DFT results

[r2SCAN+rVV10] C8H10N4Se2 in C2/c: avg. Bader vol. (C) = 9.5 Å^3, avg. Bader vol. (H) = 6.2 Å^3, avg. Bader vol. (N) = 13.4 Å^3, avg. Bader vol. (Se) = 30.0 Å^3
[DFT (r2SCAN)] CuLa2Si3Zn4 in P-4m2: density = 6.23 g/cm^3
[DFT (r2SCAN)] Ba2In5Zn3 in Ibam: bulk modulus K = 45 GPa
[DFT (r2SCAN)] Al6Sc2Zr in P6/mmm: real permittivity ε′ at 633 nm = 4.5, imaginary part of the dielectric function at 633 nm = 18
[DFT (r2SCAN)] Pd2SiSn in Pmn2_1: bulk modulus K = 132 GPa
[DFT (r2SCAN)] Ga2Sn3Sr3 in Cmcm: ħω_p = 1.94 eV, √⟨v_F²⟩ = 3.85 ×10⁵ m/s, product of resistivity and mean free path = 53.9 ×10⁻¹⁶ Ω m², smallest principal plasma frequency = 1.48 eV, largest principal plasma frequency = 2.14 eV, ρλ product along the best axis = 45.0 ×10⁻¹⁶ Ω m²
[DFT (r2SCAN)] Cu3Sc2 in Fdd2: R at λ = 450 nm = 41 %, R at λ = 550 nm = 57 %, R at λ = 633 nm = 67 %, R at λ = 650 nm = 68 %
[GW (G0W0@r2SCAN)] BaTa2O6 in P-31m: calculated Eg^dir = 6.82 eV, Z(VBM) = 0.77, CBM quasiparticle weight Z = 0.81, calculated electronic band gap Eg with SOC included = 6.59 eV, calculated lowest direct bandgap including spin-orbit interaction = 6.77 eV [experiment: BaTa2O6 (orthorhombic): band gap = 4.1 eV; BaTa2O6 (tetragonal, P4/mbm): band gap = 3.8 eV]
[DFT (r2SCAN)] CoGa4NiSc2 in Amm2: Sc 3d partial density of states at the Fermi level per eV per Sc atom = 0.81, Co 3d partial density of states at the Fermi level per eV per Co atom = 1.06, Ni 3d partial density of states at the Fermi level per eV per Ni atom = 0.40, Ga 4s partial density of states at the Fermi level per eV per Ga atom = 0.030, Ga 4p partial density of states at the Fermi level per eV per Ga atom = 0.31
[DFT (r2SCAN)] Al5CeNi2 in Immm: number of electrons in occupied 3p states per Al atom = 2.2, normalized first moment of the occupied Al 3p projected density of states about EF = -3.57 eV
[DFT (r2SCAN)] CuNb2Pd in P4/mmm: R at λ = 450 nm = 49 %, R at λ = 550 nm = 60 %, R at λ = 633 nm = 69 %, R at λ = 650 nm = 70 %
[DFT (r2SCAN)] Al8Hf3W in R3m: product of resistivity and electron mean free path along the least favourable axis = 21.2 ×10⁻¹⁶ Ω m²
[r2SCAN + spin-orbit coupling] Li2Mg2S6U in C2/m: spin splitting of the valence band = 0.00 meV, α (VB spin splitting) = 0.00 eV Å, conduction-band spin splitting = 0.00 meV, conduction-band spin-splitting coefficient α = 0.00 eV Å
[DFT (r2SCAN)] MgZn2-type EuMg2: CIELAB lightness L* = 83, CIELAB a* = 5, yellowness (b*) = 6, colour coordinate C* (CIELAB) = 8
[DFT (r2SCAN)] PdPtY2 in P2_1/m: average Bader charge of Y = 1.69 e, average Bader charge of Pd = -1.55 e, average Bader charge of Pt = -1.84 e
[r2SCAN+rVV10] Au2Bi3 in C2/c: CIELAB lightness L* = 89, CIELAB a* = 1, yellowness (b*) = 4, colour coordinate C* (CIELAB) = 4
[DFT (r2SCAN)] GaSc6Sn2 in P-62m: product of resistivity and electron mean free path along the least favourable axis = 76.1 ×10⁻¹⁶ Ω m², current spin polarisation P = 64 %
[r2SCAN+U shifted to the HSE06 gap] MnNbO6Sr2 in C2/c: refractive index extrapolated to infinite wavelength = 2.17, ε_inf = 4.70, n at 589 nm = 2.27, Δn (long-wavelength limit) = 0.046, birefringence (λ = 589 nm) = 0.077, threshold energy for direct absorption of 1 per micrometer = 2.85 eV
[DFT (r2SCAN)] Cl2HNa in R-3m: H quadrupolar coupling magnitude = 0.041 MHz, highest H NQR frequency = 0.030 MHz, electric field gradient Vzz at Cl = 13.1 ×10²¹ V/m², EFG asymmetry parameter η at the Cl site = 0.00, Cl quadrupolar coupling magnitude = 25.9 MHz, highest Cl NQR frequency = 13.0 MHz
[DFT (r2SCAN)] CaO4Pu in R-3m: minimum plutonium–oxygen bond distance d_min = 1.94 angstrom, minimum calcium–oxygen bond distance d_min = 2.39 angstrom
[r2SCAN+U] Na2UBr6 in P-3m1: number of electrons in occupied 6d states per U atom = 2.2, number of electrons in occupied 5f states per U atom = 2.8, occupied U 5f band center relative to the valence band maximum = -0.66 eV, number of electrons in occupied 4p states per Br atom = 5.4, occupied Br 4p band center relative to the valence band maximum = -1.70 eV
[DFT (r2SCAN)] Rb4CdU3O12 in Im-3m: cell volume per atom = 16 Å^3/atom
[r2SCAN+U] Co3Mn3O16Sn2 in Cm: hole effective mass along a = 11 mₑ, mh* along b = 34 mₑ
[r2SCAN+U] Fe2LaO8Sr3 in Amm2: elastic stiffness C11 = 235 GPa, elastic stiffness C12 = 75.3 GPa, elastic stiffness C13 = 95.2 GPa, elastic stiffness C22 = 236 GPa, elastic stiffness C23 = 92.8 GPa, elastic stiffness C33 = 219 GPa
[DFT (r2SCAN)] BaSr2Au4 in I-42d: DOS at the Fermi level (SOC included) = 0.43 per eV per atom
[DFT (r2SCAN)] Fe8Mo3W in P3m1: product of resistivity and electron mean free path along the least favourable axis = 15.5 ×10⁻¹⁶ Ω m², current spin polarisation P = 7 %
[DFT (r2SCAN)] AgCeOTe in P4/nmm: effective mass of electrons in the (001) plane = 2.9 mₑ, electron effective mass along the c axis = 24 mₑ
[DFT (r2SCAN)] Ag4Hf in I4/m: Hf 5d partial density of states at the Fermi level per eV per Hf atom = 0.59, Ag 4d partial density of states at the Fermi level per eV per Ag atom = 0.033
[r2SCAN+U] alpha-Fe2O5P: avg. Bader vol. (Fe) = 8.9 Å^3, avg. Bader vol. (P) = 2.7 Å^3, avg. Bader vol. (O) = 13.8 Å^3
[DFT (r2SCAN)] MnV5 in C2/m: electric field gradient Vzz at Mn = 1.91 ×10²¹ V/m², EFG asymmetry parameter η at the Mn site = 0.80, Mn quadrupolar coupling magnitude = 15.3 MHz, highest Mn NQR frequency = 4.17 MHz
[DFT (r2SCAN)] tetragonal scheelite BiVO4 in I41/a: electric field gradient Vzz at Bi = 0.77 ×10²¹ V/m², EFG asymmetry parameter η at the Bi site = 0.01, Bi quadrupolar coupling magnitude = 7.88 MHz, highest Bi NQR frequency = 1.31 MHz, electric field gradient Vzz at V = 4.23 ×10²¹ V/m², EFG asymmetry parameter η at the V site = 0.00 [experiment: BiVO4 (C2/c): field gradient asymmetry = 0.38 (for V, by solid-state ⁵¹V NMR, on a polycrystal)]
[r2SCAN+rVV10] Br2ClRbSn in I4/mcm: energy separation ΔE to the next valence band = 2.79 eV